First-principles data

r²SCAN run on L12 VIr3 finished: density of electronic states g(E) within roughly 0.4 eV on either side of the Fermi level = 0.590 states/eV per atom
r²SCAN run on HfTi2C3 (P-3m1, No. 164), tungsten-on-titanium substitution, dopant: W, 12.5% finished: density of electronic states g(E) within roughly 0.4 eV on either side of the Fermi level = 0.197 states/eV per atom
GGA-PBEsol run on Li4RhH4 (I4/m), F substituting for H, 1 in 16 finished: density of electronic states g(E) within roughly 0.4 eV on either side of the Fermi level = 0.138 states/eV per atom
GGA-PBEsol run on NbSe2, neutral selenium vacancy in a sheet, 36-atom simulation cell finished: density of electronic states g(E) within roughly 0.4 eV on either side of the Fermi level = 0.378 states/eV per atom
GGA-PBE run on Cu finished: density of electronic states g(E) within roughly 0.4 eV on either side of the Fermi level = 0.334 states/eV per atom, polycrystalline shear modulus in the Voigt-Reuss-Hill approximation = 51.38 GPa, Hill-averaged Young's modulus = 137.3 GPa, elastic modulus C11 = 176.2 GPa, elastic modulus C12 = 121.3 GPa, elastic modulus C44 = 78.09 GPa [observed: shear modulus = 45 GPa (approximate), Young's modulus = 120 GPa (hard drawn), C11 = 168 GPa (single crystal, 300 K), C12 = 121.4 GPa (single crystal, 300 K), C44 = 75.4 GPa (single crystal, 298 K, adiabatic)]
GGA-PBE run on RuRh (R-3m, No. 166), neutral oxygen at an interstitial site, 32-atom simulation cell finished: density of electronic states g(E) within roughly 0.4 eV on either side of the Fermi level = 1.095 states/eV per atom
GGA-PBE run on NbSb2 (C2/m, No. 12) finished: density of electronic states g(E) within roughly 0.4 eV on either side of the Fermi level = 0.265 states/eV per atom
DFT-LDA run on TaMoN (P4/nmm, No. 129) finished: density of electronic states g(E) within roughly 0.4 eV on either side of the Fermi level = 0.283 states/eV per atom
WC run on Si2CGe (P3m1, No. 156) finished: density of electronic states g(E) within roughly 0.4 eV on either side of the Fermi level = 0.151 states/eV per atom
GGA-PBE run on Pd5CdAs (P4/mmm, No. 123), neutral native cadmium interstitial, 28-atom simulation cell finished: density of electronic states g(E) within roughly 0.4 eV on either side of the Fermi level = 0.312 states/eV per atom
DFT-LDA run on TiPtS4 (P-3m1, No. 164), indium-on-titanium substitution, 1/4 substitution finished: density of electronic states g(E) within roughly 0.4 eV on either side of the Fermi level = 0.193 states/eV per atom
GGA-PBEsol run on ZrMoN2 (P-6m2, No. 187), carbon-on-nitrogen substitution, 1/18 substitution finished: density of electronic states g(E) within roughly 0.4 eV on either side of the Fermi level = 0.517 states/eV per atom